First-principles data

MACE-MPA-0 (machine-learned potential) gives MoW3Si8 (space group C2/m) (remark: without LO-TO splitting) a highest Γ-point phonon frequency of 402 cm^-1.
DFT-PBEsol predicts that PbRu2NbO6 (space group P4/mmm) (remark: without LO-TO splitting) has a highest Γ-point phonon frequency of 734 cm^-1.
DFT-r2SCAN predicts that fluorite-type LuH2 (-0.75% biaxial strain in the (110) plane) (remark: without LO-TO splitting) has a highest Γ-point phonon frequency of 1235 cm^-1. Experiment gives unstrained LuH2 (Fm-3m) a highest zone-centre phonon of 1200 cm⁻¹ (powder, Raman spectroscopy).
PET-OMat-S (machine-learned potential) gives B2NAs (space group P3m1) (on the lattice of B2NP) (remark: without LO-TO splitting) a highest Γ-point phonon frequency of 1000 cm^-1.
SevenNet-0 (machine-learned potential) gives Sn4SSeTe2 (space group C2/m) (remark: without LO-TO splitting) a highest Γ-point phonon frequency of 144 cm^-1.
PET-OMat-S (machine-learned potential) predicts that In3PSb2 (space group Imm2) (remark: without LO-TO splitting) has a highest Γ-point phonon frequency of 285 cm^-1.
MACE-MPA-0 (machine-learned potential) gives rutile-type NiF2 (-0.8% biaxial strain in the (001) plane) (remark: without LO-TO splitting) a highest Γ-point phonon frequency of 477 cm^-1.
SevenNet-0 (machine-learned potential) gives MgGeO2 (space group Pmn2_1) (remark: doubtful: it relaxed to a cell whose proportions differ from the given one's by over 8%; without LO-TO splitting) a highest Γ-point phonon frequency of 762 cm^-1.
DFT-PBEsol predicts that Al4PAs2Sb (space group Pmm2) (+0.8% uniaxial strain along [100]) (remark: without LO-TO splitting) has a highest Γ-point phonon frequency of 412 cm^-1.
PBE+D3(BJ) predicts that Ta3SeI7 (space group P6_3mc) (remark: without LO-TO splitting) has a highest Γ-point phonon frequency of 272 cm^-1.
DFT-PBE gives InSc2N3 (space group Immm) (on the lattice of YSc2N3) (remark: without LO-TO splitting) a highest Γ-point phonon frequency of 500 cm^-1.
PET-OMat-S (machine-learned potential) gives Mg2Zn2S3Te (space group P3m1) (remark: without LO-TO splitting) a highest Γ-point phonon frequency of 370 cm^-1.